Relaxed structures from a DFT study of Ag on Mg's site in MgAl2O4 (Fd-3m)

They can include metastable forms and reference structures, such as a clean host or a free molecule. Learned potentials proposed many of the starting structures, and made any amorphous part.

A periodic cell (AgAl24Mg11O48, charge -1), relaxed in r2SCAN with forces of up to 0.21 eV/Å left:
84
Lattice="-8.0847 -4.0424 4.0424 -4.0424 4.0424 8.0847 -4.0424 8.0847 -4.0424" pbc="T T T"
Al -4.059 6.052 -2.009
Al -6.09 8.061 -1.999
O -5.995 6.136 -1.889
O -9.882 3.824 -0.231
O -4.174 6.135 -0.07
O -5.994 7.952 -0.072
Al -2.04 2.037 -0.017
Al -8.066 4.021 -0.018
Al -6.073 6.053 0.01
O -3.948 1.906 0.11
O -6.167 4.136 0.117
O -7.97 5.938 0.122
Mg -7.05 1.01 1.001
Ag -11.116 5.05 1.006
Mg -7.081 9.104 1.002
O -3.96 0.094 1.923
O -10.223 1.91 1.9
O -2.152 1.902 1.91
O -7.961 4.148 1.912
O -6.17 5.942 1.925
Al -4.047 2.012 2.023
Al -6.066 4.037 2.023
Al -8.07 6.076 2.038
Al -10.085 8.11 2.038
O -8.207 -0.073 2.088
O -5.951 2.129 2.133
O -4.155 3.924 2.133
O -8.159 8.013 2.147
O -12.353 3.824 2.24
O -9.886 6.286 2.237
Mg -9.125 3.055 2.998
Mg -5.058 7.079 3.029
Mg -5.086 -1.05 3.068
O -8.305 -1.798 3.817
O -10.034 -0.071 3.916
O -4.156 2.132 3.928
O -5.948 3.93 3.931
Al -8.102 0.025 4.021
Al -6.065 2.027 4.045
Al -4.033 4.036 4.034
O -8.157 6.191 3.966
O -9.976 8.012 3.963
Al -8.077 8.098 4.045
O -7.98 1.936 4.143
Al -12.141 4.02 4.056
Al -10.084 6.075 4.053
O -6.168 8.2 4.145
O -6.176 0.132 4.154
O -10.211 4.147 4.161
O -12.001 5.937 4.152
O -7.967 9.998 4.155
Mg -7.074 5.036 5.048
Mg -11.121 9.103 5.041
Mg -11.122 1.01 5.073
O -7.969 0.131 5.946
O -3.922 4.152 5.929
O -6.162 1.939 5.96
O -12.005 4.136 5.955
O -10.198 5.942 5.952
Al -12.113 6.052 6.049
Al -14.121 8.062 6.033
O -7.977 8.201 5.955
Al -8.077 2.026 6.059
Al -10.1 4.037 6.057
O -14.012 6.137 6.128
O -5.988 6.189 6.134
O -12.194 7.951 6.129
Al -6.07 8.097 6.053
O -9.989 2.129 6.171
O -8.192 3.929 6.174
Mg -9.055 -1.049 7.037
Mg -5.019 3.068 7.104
Mg -9.093 7.079 7.065
O -12.192 6.136 7.948
O -8.195 2.131 7.967
O -9.991 3.924 7.968
Al -10.099 2.011 8.075
Al -8.089 4.035 8.089
Al -14.131 6.052 8.063
O -10.199 0.094 8.163
O -12.012 1.907 8.174
O -6.194 4.154 8.199
O -10.213 1.903 9.97
Al -12.139 2.036 10.083

A periodic cell (AgAl24Mg11O48, charge +1), relaxed in r2SCAN with forces of up to 0.12 eV/Å left:
84
Lattice="-8.0847 -4.0424 4.0424 -4.0424 4.0424 8.0847 -4.0424 8.0847 -4.0424" pbc="T T T"
Al -4.031 6.083 -2.024
O -5.941 6.191 -1.915
O -9.962 3.973 -0.138
O -4.136 6.196 -0.116
O -5.951 7.988 -0.1
Al -2.125 1.995 -0.043
Al -8.055 4.064 0.005
Al -6.043 6.078 -0.003
O -3.976 1.888 0.1
O -6.154 4.167 0.105
O -7.956 5.966 0.133
Mg -7.078 1.002 0.994
Ag -11.111 5.451 1.006
Mg -7.068 9.101 1.022
O -3.943 0.092 1.903
O -10.213 1.925 1.911
O -2.144 1.902 1.88
O -7.935 4.151 1.922
O -6.125 5.951 1.913
Al -2.038 0.006 2.017
Al -4.057 1.994 2.014
Al -6.044 4.022 2.01
Al -10.075 8.13 2.046
O -8.203 -0.131 2.119
O -5.961 2.101 2.132
O -4.15 3.899 2.116
Al -7.975 6.052 2.056
O -8.188 7.964 2.139
O -12.262 3.968 2.161
O -9.828 6.09 2.292
Mg -5.044 -1.041 3.014
Mg -9.101 3.06 3.023
Mg -5.048 7.092 3.033
O -8.358 -2.005 3.762
O -10.001 -0.131 3.92
O -4.16 2.096 3.923
O -5.947 3.907 3.92
O -9.984 7.964 3.933
Al -8.116 0.043 4.005
Al -6.062 2.011 4.03
Al -4.039 4.009 4.019
O -8.142 6.196 3.981
O -7.975 1.902 4.147
Al -12.12 4.063 4.064
Al -10.067 6.052 4.145
Al -8.066 8.097 4.058
O -6.165 8.216 4.147
O -6.198 0.029 4.169
O -10.202 4.152 4.191
O -11.991 5.966 4.167
O -7.97 10.011 4.154
Mg -11.127 1 5.046
Mg -7.074 5.001 5.047
Mg -11.102 9.099 5.055
O -7.95 0.025 5.922
O -6.176 1.903 5.947
O -3.944 4.136 5.913
O -12.017 4.168 5.968
O -10.21 5.952 5.996
Al -6.078 8.092 6.046
O -7.976 8.217 5.958
Al -8.092 2.012 6.059
Al -10.111 4.022 6.081
Al -12.125 6.079 6.08
O -6.003 6.189 6.118
O -9.99 2.1 6.163
O -8.201 3.907 6.174
O -14.038 6.196 6.185
O -12.227 7.989 6.174
Mg -9.107 -1.042 7.077
Mg -5.045 3.05 7.077
Mg -9.089 7.091 7.075
O -8.199 2.095 7.961
O -10.008 3.899 7.974
O -12.244 6.199 7.988
O -12.022 1.889 8.146
Al -10.107 1.993 8.066
Al -8.105 4.009 8.082
Al -14.15 6.079 8.094
O -10.217 0.091 8.179
O -6.209 4.137 8.178
O -10.241 1.905 9.978
Al -12.164 1.995 9.996
Al -10.108 0.009 10.082

A periodic cell (AgAl24Mg11O48, charge +1, atomic moments summing to 1.8 μB), relaxed in r2SCAN with forces of up to 0.14 eV/Å left:
84
Lattice="-8.0847 -4.0424 4.0424 -4.0424 4.0424 8.0847 -4.0424 8.0847 -4.0424" pbc="T T T"
Al -4.037 6.031 -2.021
O -5.948 6.181 -1.91
O -9.956 3.903 -0.155
O -4.141 6.189 -0.112
O -5.938 7.986 -0.115
Al -2.083 2.012 -0.034
Al -8.034 4.055 0.008
Al -6.051 6.073 0.001
O -3.955 1.895 0.107
O -6.152 4.163 0.106
O -7.963 5.961 0.121
Mg -7.07 1.008 1.005
Ag -11.115 5.125 1.007
Mg -7.072 9.103 1.006
O -3.95 0.097 1.909
O -10.215 1.917 1.906
O -2.135 1.9 1.891
O -7.956 4.16 1.913
O -6.145 5.956 1.907
Al -2.069 0.001 2.009
Al -4.053 2.011 2.016
Al -6.049 4.034 2.021
Al -8.022 6.069 2.05
O -8.202 -0.113 2.115
O -5.957 2.123 2.126
O -4.149 3.918 2.117
O -8.179 7.981 2.138
O -12.275 3.903 2.17
O -9.893 6.193 2.233
Mg -5.065 -1.029 3.03
Mg -9.098 3.047 3.025
Mg -5.047 7.074 3.037
O -8.298 -1.904 3.822
O -10.007 -0.114 3.92
O -4.153 2.116 3.921
O -5.948 3.922 3.922
O -9.984 7.982 3.944
Al -8.095 0.027 4.026
Al -6.063 2.016 4.034
Al -4.044 4.024 4.022
O -8.157 6.188 3.966
Al -8.075 8.085 4.048
O -7.977 1.913 4.145
Al -12.114 4.055 4.09
Al -10.073 6.07 4.102
O -6.166 8.198 4.148
O -6.184 0.088 4.157
O -10.209 4.16 4.167
O -12.001 5.961 4.16
O -7.967 10.002 4.156
Mg -7.073 5.019 5.049
Mg -11.116 1.007 5.053
Mg -11.116 9.104 5.051
O -7.966 0.089 5.938
O -6.173 1.913 5.949
O -3.936 4.142 5.931
O -12.016 4.163 5.972
O -10.216 5.956 5.979
O -7.974 8.198 5.957
Al -6.053 0.028 6.07
Al -8.088 2.016 6.059
Al -10.101 4.034 6.074
Al -12.122 6.072 6.072
O -5.987 6.181 6.135
Al -6.067 8.079 6.055
O -9.996 2.123 6.166
O -8.2 3.922 6.175
O -14.033 6.18 6.174
O -12.238 7.986 6.184
Mg -9.091 -1.029 7.058
Mg -5.048 3.038 7.074
Mg -9.085 7.075 7.076
O -8.201 2.116 7.969
O -10.005 3.918 7.974
O -12.236 6.19 7.981
Al -10.107 2.01 8.069
Al -8.1 4.024 8.079
Al -14.145 6.03 8.085
O -10.214 0.096 8.172
O -12.016 1.895 8.167
O -6.19 4.142 8.187
O -10.232 1.899 9.986
Al -12.155 2.012 10.039
Al -10.114 0 10.053

A periodic cell (AgAl24Mg11O48, charge +3), relaxed in r2SCAN with forces of up to 0.27 eV/Å left:
84
Lattice="-8.0847 -4.0424 4.0424 -4.0424 4.0424 8.0847 -4.0424 8.0847 -4.0424" pbc="T T T"
Al -4.069 5.953 -1.99
O -5.969 6.134 -1.88
Al -6.159 8.022 -1.89
Al -2.115 2.129 -0.057
O -4.144 6.132 -0.059
Al -7.939 4.03 0.017
O -9.86 4.057 0.017
Al -6.006 6.038 0.03
O -5.957 7.962 -0.03
O -6.098 4.138 0.142
O -7.89 5.943 0.128
O -3.915 1.881 0.15
Ag -12.039 4.991 0.94
Mg -7.058 1.059 1.029
O -10.122 5.093 1.051
Mg -7.083 9.105 1.073
O -3.928 0.097 1.933
O -10.258 1.886 1.895
O -2.079 1.909 1.941
O -7.887 4.146 1.925
O -6.083 5.949 1.941
Al -5.98 4.03 2.045
Al -7.89 6.016 1.992
O -8.24 -0.045 2.068
Al -4.012 2.024 2.076
O -5.909 2.138 2.146
O -8.319 7.87 2.069
O -4.091 3.913 2.156
O -12.249 3.742 2.325
Mg -9.151 3.095 2.983
Mg -5.066 -1.028 3.112
Mg -5.01 7.077 3.065
O -8.215 -1.695 3.745
O -8.327 6.115 3.817
O -10.077 7.879 3.821
O -10.036 -0.061 3.902
O -5.911 3.966 3.941
Al -8.102 0.145 3.991
Al -6.056 2.088 4.022
O -4.129 2.141 3.977
Al -8.128 8.056 4.008
O -7.987 2.001 4.143
Al -4.007 4.052 4.054
O -6.237 8.154 4.098
O -8.015 9.972 4.141
O -6.184 0.174 4.165
Al -12.123 4.014 4.16
O -10.22 4.189 4.207
O -12.007 5.951 4.171
Al -10.139 6.053 4.274
Mg -7.102 5.054 5.007
Mg -11.125 9.084 5.047
Mg -11.086 1.025 5.108
O -7.962 0.139 5.924
O -8.023 8.131 5.903
Al -6.099 0.235 6.028
O -6.186 2.025 5.951
O -12.026 4.191 6.011
O -3.888 4.216 5.983
Al -6.086 8.079 6.028
Al -8.099 2.107 6.056
Al -10.111 4.055 6.128
O -10.238 5.981 6.064
Al -12.164 6.082 6.126
O -5.993 6.193 6.133
O -9.974 2.171 6.195
O -8.187 4.002 6.224
O -12.235 7.983 6.209
O -14.086 6.265 6.267
Mg -5.015 3.071 7.043
Mg -9.067 -0.97 7.093
Mg -9.053 7.06 7.132
O -8.146 2.179 7.977
O -10.009 3.95 8.009
O -12.274 6.195 8.012
Al -10.078 2.044 8.093
Al -8.156 4.059 8.129
Al -14.17 5.987 8.125
O -10.176 0.14 8.202
O -11.979 1.916 8.176
O -5.933 4.253 8.304
O -10.187 1.951 9.99
Al -12.119 2.084 10.009
Al -10.082 0.079 10.057

A periodic cell (AgAl24Mg11O48, atomic moments summing to 0.9 μB), relaxed in r2SCAN with forces of up to 0.21 eV/Å left:
84
Lattice="-8.0847 -4.0424 4.0424 -4.0424 4.0424 8.0847 -4.0424 8.0847 -4.0424" pbc="T T T"
Al -4.045 6.068 -2.014
O -5.959 6.172 -1.9
O -9.885 3.92 -0.22
O -4.15 6.173 -0.095
O -5.982 7.969 -0.072
Al -2.062 2.016 -0.025
Al -8.034 4.047 -0.021
Al -6.055 6.069 0.01
O -3.951 1.9 0.102
O -6.148 4.154 0.11
O -7.955 5.953 0.121
Mg -7.061 1.005 1.002
Ag -11.112 5.037 1.006
Mg -7.082 9.11 1.019
O -3.957 0.096 1.915
O -10.215 1.936 1.902
O -2.15 1.907 1.9
O -7.952 4.15 1.907
O -6.151 5.944 1.921
Al -2.066 0 2.043
Al -4.052 2.011 2.016
Al -6.054 4.033 2.021
Al -8.038 6.065 2.043
Al -10.089 8.09 2.03
O -8.199 -0.103 2.11
O -5.953 2.122 2.13
O -4.15 3.919 2.123
O -8.174 7.987 2.144
O -12.337 3.923 2.233
O -9.894 6.198 2.224
Mg -5.066 -1.045 3.045
Mg -9.095 3.051 3.022
Mg -5.053 7.082 3.035
O -8.29 -1.895 3.828
O -10.008 -0.103 3.917
O -4.154 2.122 3.924
O -5.946 3.919 3.929
O -9.974 7.987 3.943
Al -8.09 0.005 4.028
Al -6.062 2.012 4.04
Al -4.035 4.028 4.026
O -8.153 6.189 3.965
Al -8.071 8.097 4.046
O -7.974 1.91 4.144
Al -12.138 4.047 4.085
Al -10.075 6.064 4.08
O -6.164 8.215 4.146
O -6.175 0.095 4.157
O -10.211 4.151 4.164
O -11.997 5.952 4.163
O -7.961 10.022 4.156
Mg -7.069 5.027 5.048
Mg -11.099 9.11 5.036
Mg -11.116 1.005 5.057
O -7.963 0.095 5.941
O -3.921 4.145 5.927
O -6.164 1.912 5.955
O -12.007 4.154 5.969
O -10.196 5.944 5.966
O -7.971 8.215 5.954
Al -8.078 2.012 6.056
Al -10.096 4.032 6.064
Al -12.107 6.069 6.063
O -5.983 6.187 6.134
O -12.188 7.968 6.136
O -9.989 2.122 6.164
O -8.189 3.919 6.171
O -14.017 6.171 6.157
Mg -9.072 -1.045 7.052
Mg -5.041 3.055 7.077
Mg -9.082 7.082 7.064
O -8.194 2.121 7.964
O -9.995 3.919 7.968
O -12.212 6.172 7.967
Al -10.101 2.011 8.066
Al -8.092 4.028 8.082
Al -14.13 6.068 8.073
O -10.203 0.096 8.162
O -12.015 1.901 8.168
O -6.192 4.145 8.198
O -10.217 1.906 9.968
Al -10.074 -0.002 10.054
Al -12.142 2.014 10.057
Al -14.149 4.054 10.095

A periodic cell (AgAl24Mg11O48, charge +2, atomic moments summing to 2.7 μB), relaxed in r2SCAN with forces of up to 0.13 eV/Å left:
84
Lattice="-8.0847 -4.0424 4.0424 -4.0424 4.0424 8.0847 -4.0424 8.0847 -4.0424" pbc="T T T"
Al -4.042 5.984 -2.021
O -5.943 6.17 -1.917
O -9.939 3.873 -0.163
O -4.14 6.176 -0.121
O -5.942 7.973 -0.116
Al -2.09 2.015 -0.001
Al -8.01 4.041 -0.004
Al -6.053 6.062 -0.005
O -3.948 1.901 0.117
O -6.148 4.159 0.105
O -7.973 5.951 0.107
Mg -7.062 1.009 1.016
Ag -11.119 5.046 1.003
Mg -7.079 9.1 0.999
O -3.952 0.108 1.912
O -10.218 1.903 1.904
O -2.124 1.897 1.903
O -7.975 4.166 1.897
O -6.149 5.955 1.898
Al -2.093 -0.005 2.019
Al -4.054 2.023 2.025
Al -6.043 4.038 2.022
Al -8.013 6.064 2.016
O -8.194 -0.119 2.133
O -5.959 2.138 2.13
O -4.143 3.928 2.119
O -8.201 7.966 2.124
O -12.285 3.873 2.183
O -9.953 6.228 2.169
Mg -5.065 -1.009 3.03
Mg -9.096 3.044 3.026
Mg -5.037 7.059 3.028
O -8.241 -1.855 3.881
O -9.989 -0.119 3.928
O -4.152 2.132 3.929
O -5.946 3.946 3.923
O -8.204 6.164 3.918
O -9.998 7.966 3.921
Al -8.085 0.082 4.038
Al -6.06 2.043 4.033
Al -4.04 4.035 4.023
Al -8.084 8.067 4.038
O -7.973 1.943 4.15
Al -12.126 4.041 4.112
O -10.225 4.166 4.148
Al -10.107 6.064 4.11
O -6.182 0.115 4.155
O -12.016 5.952 4.15
O -6.174 8.156 4.15
O -7.969 9.987 4.153
Mg -7.073 5.041 5.05
Mg -11.124 9.099 5.043
Mg -11.106 1.008 5.06
O -7.968 0.115 5.941
O -6.175 1.94 5.947
O -7.972 8.156 5.948
O -12.018 4.159 5.974
O -3.919 4.154 5.955
O -10.225 5.956 5.974
Al -6.067 0.081 6.056
Al -8.089 2.043 6.063
Al -10.1 4.038 6.079
Al -12.127 6.062 6.07
Al -6.06 8.065 6.062
O -9.993 2.138 6.164
O -8.199 3.945 6.177
O -14.039 6.171 6.179
O -5.943 6.161 6.18
O -12.239 7.973 6.18
Mg -9.093 -1.009 7.058
Mg -5.051 3.039 7.071
Mg -9.094 7.059 7.085
O -8.194 2.132 7.97
O -10.003 3.928 7.979
O -12.243 6.176 7.982
Al -10.098 2.023 8.068
Al -8.099 4.035 8.083
Al -14.143 5.984 8.081
O -10.211 0.108 8.171
O -12.006 1.901 8.174
O -6.168 4.154 8.203
Al -10.103 -0.005 10.03
O -10.22 1.897 9.999
Al -12.123 2.015 10.032

A periodic cell (AgAl24Mg11O48, atomic moments summing to 0.9 μB), relaxed in r2SCAN with forces of up to 0.15 eV/Å left:
84
Lattice="-8.0847 -4.0424 4.0424 -4.0424 4.0424 8.0847 -4.0424 8.0847 -4.0424" pbc="T T T"
Al -4.063 6.053 -2.04
O -5.987 6.161 -1.921
O -9.865 3.81 -0.137
O -4.173 6.178 -0.121
O -5.977 7.981 -0.117
Al -2.1 2.066 -0.002
Al -8.027 4.018 -0.01
Al -6.072 6.074 -0.016
O -3.977 1.927 0.112
O -6.155 4.158 0.107
O -7.972 5.947 0.1
Ag -11.126 5.055 0.837
Mg -7.057 1.012 1.021
Mg -7.075 9.114 0.995
O -3.966 0.12 1.915
O -10.225 1.912 1.888
O -2.167 1.926 1.909
O -7.958 4.162 1.903
O -6.168 5.966 1.9
Al -2.064 0.002 2.015
Al -4.063 2.036 2.031
Al -6.062 4.06 2.026
Al -8.069 6.086 2.009
O -8.218 -0.079 2.119
O -5.962 2.153 2.141
O -12.327 3.873 2.139
O -4.16 3.95 2.141
O -9.931 6.264 2.144
O -8.178 8.011 2.12
Mg -9.122 3.062 2.992
Mg -5.049 7.082 3.02
Mg -5.072 -1.005 3.056
O -8.344 -1.762 3.915
O -10.063 -0.05 3.912
O -4.164 2.152 3.939
O -5.953 3.956 3.939
O -8.187 6.189 3.923
O -9.998 8.001 3.924
Al -8.132 0.081 4.038
Al -6.075 2.05 4.046
Al -12.141 4.047 4.025
Al -4.046 4.054 4.048
Al -10.104 6.079 4.021
Al -8.092 8.096 4.021
O -6.2 0.144 4.145
O -7.994 1.961 4.146
O -10.229 4.167 4.128
O -12.017 5.956 4.128
O -6.175 8.186 4.141
O -7.967 10.002 4.135
Mg -7.092 5.062 5.047
Mg -11.131 9.102 5.032
Mg -11.149 1.044 5.061
O -7.991 0.151 5.947
O -12.019 4.151 5.93
O -10.214 5.956 5.927
O -7.993 8.2 5.93
O -6.185 1.948 5.953
Al -10.115 4.05 6.047
O -3.924 4.177 5.976
Al -12.118 6.059 6.042
Al -14.129 8.073 6.037
Al -6.063 0.041 6.055
Al -8.098 2.049 6.065
O -14.023 6.164 6.149
Al -6.089 8.101 6.057
O -10.01 2.146 6.174
O -8.211 3.951 6.173
O -5.986 6.194 6.164
O -12.218 7.968 6.153
Mg -9.092 -1.009 7.045
Mg -9.109 7.082 7.049
Mg -5.057 3.057 7.09
O -12.187 6.132 7.944
O -8.21 2.148 7.975
O -10.009 3.936 7.97
Al -10.111 2.033 8.085
Al -8.108 4.056 8.084
Al -14.12 6.015 8.068
O -10.215 0.118 8.19
O -12.02 1.921 8.196
O -6.203 4.178 8.19
O -10.234 1.912 10.018
Al -12.155 2.053 10.09

A periodic cell (AgAl24Mg11O48, charge +3, atomic moments summing to 1.8 μB), relaxed in r2SCAN with forces of up to 0.31 eV/Å left:
84
Lattice="-8.0847 -4.0424 4.0424 -4.0424 4.0424 8.0847 -4.0424 8.0847 -4.0424" pbc="T T T"
Al -4.055 5.974 -2.017
O -5.958 6.129 -1.915
O -9.978 3.892 -0.134
O -4.133 6.149 -0.113
O -5.935 7.974 -0.113
Al -2.097 1.992 0.013
Al -8.027 4.038 0.008
Al -6.011 6.047 -0.025
O -3.955 1.894 0.139
O -6.148 4.133 0.143
O -7.873 5.944 0.063
Mg -7.066 1.003 1.036
Mg -7.065 9.121 0.986
Ag -11.163 5.046 1.166
O -9.978 6.687 1.25
O -3.951 0.113 1.924
O -10.222 1.878 1.922
O -2.124 1.89 1.925
O -8.023 4.238 1.895
O -6.116 5.983 1.894
Al -7.936 6.15 1.929
Al -2.077 -0.029 2.028
Al -4.055 2.016 2.044
Al -6.043 4.079 2.013
O -4.153 3.919 2.142
O -8.169 -0.133 2.186
O -5.983 2.138 2.19
O -12.303 3.805 2.158
O -8.19 8.034 2.156
Mg -4.949 -1.145 2.926
Mg -9.082 3.029 3.019
Mg -5.017 7.081 3.036
O -8.315 6.157 3.799
O -8.269 -1.901 3.905
O -5.965 4.058 3.917
O -10.033 7.913 3.926
O -10.011 -0.129 3.953
O -4.205 2.144 3.956
Al -4.019 4.075 4.028
Al -8.058 8.077 4.041
Al -8.161 0.014 4.075
O -7.891 1.874 4.131
Al -6.065 2.267 4.058
Al -12.129 4.018 4.085
O -10.213 4.186 4.132
O -11.966 5.951 4.122
O -6.171 8.146 4.165
O -7.982 9.965 4.162
O -6.12 -0.266 4.261
Al -10.108 6.061 4.277
Mg -7.126 5.121 5.038
Mg -11.124 1 5.077
Mg -11.141 9.079 5.066
O -6.158 1.988 5.922
O -3.928 4.154 5.94
O -7.983 8.126 5.936
O -7.94 0.152 5.96
O -12.006 4.165 5.958
Al -8.109 2.06 6.068
Al -10.114 4.024 6.108
O -10.227 5.948 6.055
Al -12.152 6.053 6.11
Al -6.058 8.06 6.074
Al -6.051 0.224 6.21
O -9.988 2.135 6.157
O -8.207 3.95 6.157
O -14.04 6.165 6.19
O -5.954 6.167 6.185
O -12.249 7.958 6.196
Mg -9.086 -1.007 7.063
Mg -5.018 3.08 7.108
Mg -9.08 7.071 7.133
O -8.184 2.13 7.969
O -9.998 3.916 7.993
O -12.258 6.173 8.014
Al -10.097 2.012 8.081
Al -8.096 4.04 8.089
Al -14.156 6.003 8.102
O -10.207 0.097 8.173
O -11.993 1.919 8.18
O -6.189 4.142 8.211
O -10.22 1.876 9.989
Al -10.119 -0.017 10.057
Al -12.124 2.006 10.056

A periodic cell (AgAl24Mg11O48, charge +3, atomic moments summing to 1.8 μB), relaxed in r2SCAN with forces of up to 0.30 eV/Å left:
84
Lattice="-8.0847 -4.0424 4.0424 -4.0424 4.0424 8.0847 -4.0424 8.0847 -4.0424" pbc="T T T"
Al -4.129 6.05 -2.064
O -5.982 6.162 -1.93
O -4.13 6.201 -0.177
O -5.967 7.967 -0.129
Al -2.079 2.005 -0.002
Al -6.054 6.063 -0.011
O -3.939 1.9 0.089
Al -7.923 3.964 0.081
O -6.106 4.155 0.094
O -8.011 5.878 0.128
O -9.982 3.423 0.78
Ag -11.173 5.06 0.849
Mg -7.042 1.001 1.018
Mg -7.097 9.089 0.976
O -10.171 2.292 1.805
O -3.963 0.104 1.898
O -2.144 1.906 1.881
O -6.127 5.977 1.878
Al -2.11 0.008 2.006
Al -4.054 2.021 2.002
Al -5.992 4.053 2.031
O -7.86 4.167 1.952
Al -8.012 6.062 2.018
O -8.232 -0.111 2.08
O -5.941 2.145 2.119
O -4.126 3.94 2.103
O -8.206 7.959 2.122
O -12.321 3.919 2.158
O -9.977 6.209 2.153
Mg -5.049 -1.025 3.037
Mg -4.999 7.033 3.017
Mg -8.994 3.186 3.138
O -10.027 -0.065 3.841
O -8.276 -1.786 3.885
O -4.138 2.14 3.915
O -5.914 3.944 3.931
O -8.212 6.168 3.926
O -10.017 7.979 3.931
Al -8.104 0.087 4.008
Al -6.045 2.03 4.022
Al -4.036 4.03 3.993
Al -8.126 8.059 4.025
O -6.185 0.114 4.126
O -7.966 1.942 4.133
Al -12.144 4.063 4.086
Al -10.132 6.083 4.085
O -7.947 9.959 4.13
O -10.25 4.201 4.155
O -12.043 5.989 4.169
O -6.161 8.125 4.167
Mg -11.114 1.028 5.019
Mg -7.08 5.009 5.029
Mg -11.181 9.078 5.065
O -7.983 0.129 5.913
O -6.174 1.926 5.931
O -7.89 8.239 5.948
Al -6.088 0.057 6.033
O -3.857 4.137 5.999
O -12.035 4.177 5.961
O -10.227 5.996 5.967
Al -6.057 7.864 6.029
Al -8.09 2.034 6.053
O -10.009 2.153 6.136
Al -10.108 4.057 6.069
Al -12.107 6.064 6.067
O -8.208 3.936 6.157
O -5.939 6.071 6.168
O -14.069 6.221 6.17
O -12.349 7.998 6.3
Mg -9.08 -1.026 6.995
Mg -5.062 3.02 7.057
Mg -9.047 7.08 7.057
Al -14.14 5.849 7.93
Al -10.102 2.041 8.025
O -8.209 2.124 7.961
O -10.005 3.927 7.964
O -12.239 6.127 7.953
O -10.201 0.114 8.09
Al -8.097 4.034 8.067
O -11.995 1.883 8.193
O -6.165 4.141 8.194
Al -10.093 -0.008 9.863
O -10.209 1.866 10.013
Al -12.103 2.003 10.057
